DFT results

HSE run on Bi₆MoO₁₂ in R-3 finished: volume per atom = 16 Å^3/atom
r2SCAN+U run on SnV3O9 in Cc finished: volume per atom = 16 Å^3/atom
r2SCAN+rVV10 run on As2Te3 in P21/c finished: volume per atom = 31 Å^3/atom [lab value: As2Te3 (C2/m): volume 28.25 Å³/atom (diffraction)]
GGA-PBEsol run on HfTiN₂ in R-3m finished: volume per atom = 10 Å^3/atom
r2SCAN+rVV10 run on Mg2In2Te5 in P-3m1 finished: volume per atom = 32 Å^3/atom
r²SCAN run on tungsten trioxide in Pm-3m, no spin finished: volume per atom = 14 Å^3/atom [lab value: WO3 (P21/c): volume 13.24 Å³/atom (diffraction)]
r²SCAN run on YPd3Ga2 in P6/mmm finished: volume per atom = 17 Å^3/atom
r2SCANh run on Y₂₇SbN₂₆ in Fm-3m finished: volume per atom = 15 Å^3/atom
r²SCAN run on Sr₄Os₆O₁₉ in I23 finished: volume per atom = 13 Å^3/atom
optB86b-vdW run on DyClF₂ in P2₁/m finished: volume per atom = 16 Å^3/atom
r2SCAN+rVV10 run on CZTS in Pmn2₁ finished: volume per atom = 20 Å^3/atom [lab value: Cu2ZnSnS4 (I-4): volume 20.02 Å³/atom (293 K, diffraction)]
r²SCAN run on Ta2Nb2Ru in R-3m finished: volume per atom = 17 Å^3/atom
r2SCAN+rVV10 run on Sc₂SnTe₄ in Pnma finished: volume per atom = 30 Å^3/atom
r²SCAN run on Ir₂TaGa in P4/mmm finished: volume per atom = 15 Å^3/atom
r²SCAN run on YAl₃O₆ in C2/c finished: volume per atom = 11 Å^3/atom
r2SCAN+rVV10 run on Ca6Cd2O in C2/m finished: volume per atom = 28 Å^3/atom
r²SCAN run on MgP₂ in P4₁2₁2 finished: volume per atom = 23 Å^3/atom
r2SCAN+rVV10 run on alpha-cadmium indium selenide finished: volume per atom = 29 Å^3/atom
r²SCAN run on Sc₃ReSi₃ in Pnma finished: volume per atom = 17 Å^3/atom
r²SCAN run on AgSbTeO₂F₆ in P2₁/c finished: volume per atom = 15 Å^3/atom
r2SCANh run on Sn₂₄Ge₇O₃₇(CO₃) in P1, no spin finished: volume per atom = 17 Å^3/atom
r²SCAN run on HoPdSn in P-62m finished: volume per atom = 21 Å^3/atom [lab value: HoPdSn (Pnma): volume 21.37 Å³/atom (diffraction)]
r2SCAN+rVV10 run on Cd(SH)Br in Pmn21 finished: volume per atom = 21 Å^3/atom
r²SCAN run on Cs2TiO(P2O7) in Pnma finished: volume per atom = 18 Å^3/atom [lab value: volume 17.80 Å³/atom (293 K, diffraction)]